[PBE+D3] spinel CdCr2S4 (remark: D3 may have made this false; of the electrons alone, at long wavelengths): refractive index n = 3.20, double refraction = 0.000 [measured: refractive index 2.84 (polycrystal, at 10000 nm, hot-pressed)]
[GGA-PBE] nichromite (NiCr2O4): elastic stiffness c33 = 200 GPa, elastic stiffness c44 = 61.0 GPa, elastic stiffness c66 = 61.0 GPa [measured: C44 83.5 GPa (spinel)]
[LAK] Au3 Ba4 Ge20 in Pm-3n, cubic: a = 11.042 Å [measured: a = 10.799 Å (diffraction)]
[OFR2] F2 S3 Sn1 Sr2 in Pnma, orthorhombic: mean atomic volume = 20 Å^3/atom [measured: volume 20.79 Å³/atom (diffraction)]
[RPBE] C15 ZrCr2: a = 7.186 Å [measured: a = 7.204 Å (C15)]
[rev-vdW-DF2] CaCu5-type LaNi5 in P6/mmm, hexagonal: elastic stiffness c33 = 270 GPa, elastic stiffness c44 = 64.2 GPa, elastic stiffness c66 = 49.2 GPa [measured: C33 230 GPa (hexagonal), C44 59.9 GPa (hexagonal)]
[vdW-DF2] Li1 N1 Zn1 in F-43m, cubic: formation energy per atom = -0.4 eV atom⁻¹ [measured: formation enthalpy -137 kJ/mol (powder, high-temperature oxide melt drop solution calorimetry)]
[r2SCANh] 1T-TiSe2 in P-3m1, trigonal: G_iso = 19.0 GPa, isotropic Young's modulus = 46.1 GPa, Poisson's ratio (polycrystalline average) = 0.215, elastic stiffness c11 = 111 GPa, elastic stiffness c12 = 24.5 GPa, elastic stiffness c13 = 5.2 GPa [measured: C11 120 GPa (trigonal, single crystal, inelastic neutron scattering), C12 42 GPa (trigonal, single crystal, inelastic neutron scattering)]